EAM (force field) gives L12 FePt₃ (remark: not the ground state) a lowest q = 0 optical phonon frequency ν_opt (minus sign if imaginary) of 105.3 cm^-1.
PET-MAD-S 1.6 (machine-learned potential) predicts that cubic Ag₂O (No. 224) (+0.75% uniaxial strain along [110]) has a lowest q = 0 optical phonon frequency ν_opt (minus sign if imaginary) of 39.24 cm^-1.
PBE predicts that cubic LaAlO3 (Pm-3m) (-1% biaxial strain in the (001) plane) has a lowest q = 0 optical phonon frequency ν_opt (minus sign if imaginary) of 142.9 cm^-1.
PBE+D3(BJ) predicts that GaBP2 (P3m1) (+1.6% biaxial strain in the (0001) plane, other dimensions held) has a lowest q = 0 optical phonon frequency ν_opt (minus sign if imaginary) of 114.2 cm^-1.
optB88-vdW gives TiPtS₄ (No. 164) a lowest q = 0 optical phonon frequency ν_opt (minus sign if imaginary) of 35.68 cm^-1.
r2SCAN+rVV10 predicts that Ba₂AlNbO₆ (No. 225) has a lowest q = 0 optical phonon frequency ν_opt (minus sign if imaginary) of 141.9 cm^-1.
PBEsol predicts that ScLuO₃ (No. 164) has a lowest q = 0 optical phonon frequency ν_opt (minus sign if imaginary) of 72.17 cm^-1, a direction-averaged optical dielectric constant of 4.800, a directionally averaged long-wavelength refractive index of 2.191 and an optical birefringence (extraordinary minus ordinary) of -0.076.
SevenNet-l3i5 (machine-learned potential) predicts that CoIr₂NiAl₄ (No. 107) (remark: doubtful: it relaxed to a cell whose proportions differ from the given one's by over 8%) has a lowest q = 0 optical phonon frequency ν_opt (minus sign if imaginary) of 94.07 cm^-1.
PBE gives WMo (Cmmm) (-0.75% biaxial strain in the (010) plane) a lowest q = 0 optical phonon frequency ν_opt (minus sign if imaginary) of 146.2 cm^-1.
PET-OMat-S (machine-learned potential) predicts that a 2D form of ScAsSe₂Te (on the lattice of ScSbSe2Te) has a lowest q = 0 optical phonon frequency ν_opt (minus sign if imaginary) of 50.81 cm^-1.
PET-OMat-S (machine-learned potential) predicts that PbMgSSe (No. 123) has a lowest q = 0 optical phonon frequency ν_opt (minus sign if imaginary) of -141.8 cm^-1.
Experimentally, CdF2 (Fm-3m) has an electronic permittivity of 2.4 and a refractive index of 1.56 (at 589 nm, 298 K). PBEsol+D3(BJ) predicts that fluorite CdF₂ (No. 225) has a lowest q = 0 optical phonon frequency ν_opt (minus sign if imaginary) of 234.1 cm^-1, a direction-averaged optical dielectric constant of 2.896, a directionally averaged long-wavelength refractive index of 1.702 and an optical birefringence (extraordinary minus ordinary) of 0.000.
PET-OMat-S (machine-learned potential) gives Ti₂Mo₅CrN₈ (No. 156) a lowest q = 0 optical phonon frequency ν_opt (minus sign if imaginary) of 67.38 cm^-1.
PBE gives K₂Be₂AsBi (No. 187) (remark: doubtful) a lowest q = 0 optical phonon frequency ν_opt (minus sign if imaginary) of 45.94 cm^-1.
In the lab, SiO2 (amorphous) shows an electronic permittivity of 2.13. PBEsol predicts that SiO2 (I41/amd) has a lowest q = 0 optical phonon frequency ν_opt (minus sign if imaginary) of 337.2 cm^-1 and a direction-averaged optical dielectric constant of 3.256.
PET-OMat-S (machine-learned potential) gives delta′-NbN (P63/mmc) (+3% biaxial strain in the (0001) plane) a lowest q = 0 optical phonon frequency ν_opt (minus sign if imaginary) of 152.3 cm^-1.
PET-OMat-S (machine-learned potential) gives TiMoN₂ (No. 9) a lowest q = 0 optical phonon frequency ν_opt (minus sign if imaginary) of 108.3 cm^-1.
PET-OMAD-S+D3(BJ) (machine-learned potential) gives rhombohedral WS₂ (at 1 GPa) a lowest q = 0 optical phonon frequency ν_opt (minus sign if imaginary) of 293.0 cm^-1.
PBE predicts that SnTe (R-3m) (on the lattice of GeTe) has a lowest q = 0 optical phonon frequency ν_opt (minus sign if imaginary) of 80.54 cm^-1.
LDA gives ordered Cd₀.₅Hg₀.₅Se (No. 115) a lowest q = 0 optical phonon frequency ν_opt (minus sign if imaginary) of 27.11 cm^-1.
MACE-MPA-0 (machine-learned potential) predicts that Li₂TiWO₆ (No. 146) has a lowest q = 0 optical phonon frequency ν_opt (minus sign if imaginary) of 141.9 cm^-1.
PET-MAD-S 1.6 (machine-learned potential) gives rhombohedral GeTe (+1.5% uniaxial strain along [11-20]) a lowest q = 0 optical phonon frequency ν_opt (minus sign if imaginary) of 101.1 cm^-1.
PBE gives MnFe₂ (No. 164) a lowest q = 0 optical phonon frequency ν_opt (minus sign if imaginary) of 150.3 cm^-1.
PET-OMAD-S (machine-learned potential) gives VW₄ (No. 69) a lowest q = 0 optical phonon frequency ν_opt (minus sign if imaginary) of 72.63 cm^-1.
PET-OMat-S (machine-learned potential) gives Al4PAs2Sb (Amm2) a lowest q = 0 optical phonon frequency ν_opt (minus sign if imaginary) of 49.05 cm^-1.
PBEsol gives VNbC₂ (No. 187) (-3% biaxial strain in the (0001) plane) a lowest q = 0 optical phonon frequency ν_opt (minus sign if imaginary) of 205.6 cm^-1.
EAM (force field) gives Fe₂CoNi₅ (No. 47) a lowest q = 0 optical phonon frequency ν_opt (minus sign if imaginary) of 149.7 cm^-1.
MACE-MPA-0 (machine-learned potential) gives TiWCu₂ (No. 123) a lowest q = 0 optical phonon frequency ν_opt (minus sign if imaginary) of 108.6 cm^-1.
MACE-MPA-0 (machine-learned potential) gives Ca₂AuAlO₄ (No. 123) a lowest q = 0 optical phonon frequency ν_opt (minus sign if imaginary) of -181.7 cm^-1.
PBEsol predicts that CuZnS₂ (No. 115) has a lowest q = 0 optical phonon frequency ν_opt (minus sign if imaginary) of 93.44 cm^-1.
SevenNet-l3i5 (machine-learned potential) predicts that a 2D form of TaO₂ has a lowest q = 0 optical phonon frequency ν_opt (minus sign if imaginary) of 248.4 cm^-1.
CHGNet 0.3.0 (machine-learned potential) gives a sheet of SnGeSe2 (+3.2% uniaxial strain in its plane, at right angles to a shortest lattice vector, other dimensions held) a lowest q = 0 optical phonon frequency ν_opt (minus sign if imaginary) of 27.65 cm^-1.